| compound | symmetry | system | functional | remark | result | measured |
|---|---|---|---|---|---|---|
| Bi$_{2}$Se$_{2}$Te | - | 2D sheet | PBE+D3(BJ) | - | ionization potential 5.89 eV | - |
| K2PtSeS | Pmmn | 2 + 2 superlattice | PET-MAD-S 1.6 (machine-learned potential) | - | bulk modulus 34 GPa | - |
| PdRuFe$_{4}$ | Cmmm | periodic 1/1 multilayer | GGA-PBE | - | density 9.197 g/cm³; mean distance to the nearest neighbour 2.472 Å; lattice constant a 2.930 Å; lattice constant b 4.285 Å; lattice constant c 12.39 Å; mean distance from Ru to its 14 nearest neighbours 2.746 Å | - |
| CaCl$_{2}$ | Fm$\bar{3}$m | - | SevenNet-l3i5 (machine-learned potential) | - | volume 25.6 Å³ per atom | CaCl2 (Pnnm): volume = 28.09 Å³/atom (diffraction) |
| BiSbTe$_{3}$ | - | 2D sheet, bilayer, parallel stacking, Te over Te | DFT-LDA | - | electron affinity 4.59 eV | - |
| HfNbCN | R3m | periodic 4/4 multilayer | DFT-LDA | - | density of states within about 0.4 eV of the Fermi level 0.328 states/eV per atom | - |
| Ti2SiPb | Pmmm | - | PBEsol+SOC | doubtful: the cell's symmetry or starting geometry may have kept it from a lower structure | density of states within about 0.4 eV of the Fermi level 0.768 states/eV per atom | - |
| EuCd$_{2}$SbAs | P$\bar{3}$m1 | periodic 2/2 multilayer | GGA-PBE | - | density 6.832 g/cm³; mean distance to the nearest neighbour 2.906 Å; lattice constant a 4.648 Å; lattice constant c 14.90 Å; mean distance from As to its 7 nearest neighbours 2.963 Å; mean distance from Sb to its 7 nearest neighbours 3.079 Å | - |
| CoNiAl$_{2}$ | P4/mmm | - | GGA-PBE | - | density of states within about 0.4 eV of the Fermi level 0.537 states/eV per atom; spin polarisation near the Fermi level 1.43 %; largest spin moment on one atom 0.449 μB | - |
| CaPbSn2F4I4 | P4mm | 2 + 2 superlattice | rev-vdW-DF2 | - | volume 25.5 Å³ per atom | - |
| CuRh | R$\bar{3}$m | periodic 1/1 multilayer | rSCAN | doubtful | density of states within about 0.4 eV of the Fermi level 1.085 states/eV per atom | - |
| NiPd | P$\bar{3}$m1 | periodic 2/2 multilayer | PET-OMat-S (machine-learned potential) | - | volume 13.3 Å³ per atom | - |
| PtSSe | - | 2D sheet | r2SCAN+rVV10 | doubtful | electron affinity 4.87 eV | - |
| Fe$_{2}$CoNiB$_{4}$ | Pm | periodic 2/2 multilayer | MACE-MPA-0 (machine-learned potential) | - | volume 7.8 Å³ per atom | - |
| NiSn | P63/mmc | - | MACE-MPA-0 (machine-learned potential) | - | formation energy -0.25 eV per atom | NiSn (phase not stated): formation enthalpy = -62.7 kJ/mol (298 K) |
| NaLiTaNbO6 | R3 | 1 + 1 superlattice | HSE | - | calculated band gap 4.64 eV | - |
| zinc-blende AlSb | - | - | HSE06@PBE | - | calculated band gap 1.78 eV | band gap = 1.58 eV (sphalerite, 300 K, indirect) |
| AgAuNi$_{2}$Pd$_{2}$Sn$_{2}$ | P3m1 | periodic 1/1 multilayer | PET-OMat-S (machine-learned potential) | - | bulk modulus 84 GPa | - |
| SnPbSSe | Pm | periodic 2/2 multilayer | DFT-LDA | - | formation energy -0.49 eV per atom | - |
| CrPI | - | 2D sheet | MACE-MPA-0 (machine-learned potential) | doubtful: it includes the strain energy of another functional's geometry | formation energy 0.04 eV per atom | - |
| In2AlGaSb2As2 | Pm | 1 + 1 superlattice | PET-OMAD-S (machine-learned potential) | - | bulk modulus 51 GPa | - |
| PbBr$_{2}$ | - | 2D sheet, bilayer, parallel stacking, Br over Pb | rev-vdW-DF2 | - | electron affinity 4.46 eV | - |
| ZrTiSi$_{2}$ | P2$_{1}$/m | periodic 2/2 multilayer | r²SCAN | doubtful: the average over energy may be far from the value at the Fermi level itself, and can even change the other way | density of states within about 0.4 eV of the Fermi level 0.328 states/eV per atom | - |
| ZnCdTe$_{2}$ | P3m1 | periodic 1/1 multilayer | GGA-PBE | - | hole mass (harmonic mean over directions) 0.173 m_e | - |